With DFT (PBEsol), we obtain for Rb (Im-3m) (-1.6% biaxial strain in the (001) plane) (remark: doubtful: the k-mesh, or the interpolation on it, may be too coarse) a basal-plane resistivity due to electron-phonon scattering at 300 K of 15.00 μΩ cm, a c-axis ρ_e-ph at 300 K of 13.88 μΩ cm, an electron-phonon coupling parameter of 0.174 and an electron mean free path (EMFP) at 300 K of 18.00 nm. When unstrained Rb (Im-3m) is measured, the resistivity is 12.5 μΩ cm (DC). When unstrained Rb (bcc, Im-3m) is measured, the resistivity is 13.1 μΩ cm (298 K).

With DFT (PBEsol), we obtain for rutile OsO2 ((001) biaxial strain, ε_∥ = +3%, ε_⊥ = 0) (remark: doubtful) a basal-plane resistivity due to electron-phonon scattering at 300 K of 56.95 μΩ cm, a c-axis ρ_e-ph at 300 K of 62.39 μΩ cm, an electron-phonon coupling parameter of 3.288 and an electron mean free path (EMFP) at 300 K of 4.811 nm. Experimentally, unstrained OsO2 (P42/mnm) has a resistivity of 60 μΩ cm (single crystal, 300 K, approximate) and a resistivity of 22.4 μΩ cm (single crystal, 295 K).

With r2SCAN meta-GGA, we obtain for rock-salt ZrC (Fm-3m, no. 225) ((001) biaxial strain, ε_∥ = +2.25%, ε_⊥ = 0) a basal-plane resistivity due to electron-phonon scattering at 300 K of 23.66 μΩ cm, a c-axis ρ_e-ph at 300 K of 21.70 μΩ cm, an electron-phonon coupling parameter of 0.234 and an electron mean free path (EMFP) at 300 K of 16.46 nm. Measurements on unstrained ZrC (Fm-3m) find a resistivity of 70 μΩ cm (298 K). Measurements on unstrained ZrC (cubic, Fm-3m) find a resistivity of 70 μΩ cm.

With r2SCAN meta-GGA, we obtain for delta′-NbN a basal-plane resistivity due to electron-phonon scattering at 300 K of 19.61 μΩ cm, a c-axis ρ_e-ph at 300 K of 15.65 μΩ cm, an electron-phonon coupling parameter of 0.184 and an electron mean free path (EMFP) at 300 K of 15.44 nm. In the lab, NbN (phase not stated) shows a resistivity of 78 μΩ cm, a resistivity of 58 μΩ cm and an electron–phonon coupling constant of 0.95 (femtosecond pump-probe reflectivity).

Calculations on L10 GaTi with DFT (PBEsol) yield a basal-plane resistivity due to electron-phonon scattering at 300 K of 12.79 μΩ cm, a c-axis ρ_e-ph at 300 K of 28.59 μΩ cm, an electron-phonon coupling parameter of 0.351 and an electron mean free path (EMFP) at 300 K of 6.604 nm.

With DFT (PBEsol), we obtain for Ti2AlC MAX phase (P63/mmc) a basal-plane resistivity due to electron-phonon scattering at 300 K of 8.429 μΩ cm, a c-axis ρ_e-ph at 300 K of 33.55 μΩ cm, an electron-phonon coupling parameter of 0.153 and an electron mean free path (EMFP) at 300 K of 15.84 nm. Measurements on it find a resistivity of 36 μΩ cm (295 K) and a resistivity of 23 μΩ cm (300 K).

Calculations on shandite Sn2Ni3S2 with DFT (PBEsol) yield a basal-plane resistivity due to electron-phonon scattering at 300 K of 34.60 μΩ cm, a c-axis ρ_e-ph at 300 K of 80.19 μΩ cm, an electron-phonon coupling parameter of 0.399 and an electron mean free path (EMFP) at 300 K of 5.840 nm. As measured, Sn2Ni3S2 (R-3m) has a resistivity of 40 μΩ cm (polycrystal, 98% dense, 300 K, Linseis LSR3-800).

Calculations on Na (P6_3/mmc, no. 194) with r2SCAN meta-GGA yield a basal-plane resistivity due to electron-phonon scattering at 300 K of 2.859 μΩ cm, a c-axis ρ_e-ph at 300 K of 2.996 μΩ cm, an electron-phonon coupling parameter of 0.166 and an electron mean free path (EMFP) at 300 K of 49.21 nm. When Na (Im-3m) is measured, the electron–phonon coupling constant is 0.16 (recommended thermodynamic lambda). When Na (bcc, Im-3m) is measured, the resistivity is 4.76 μΩ cm and the resistivity is 4.75 μΩ cm.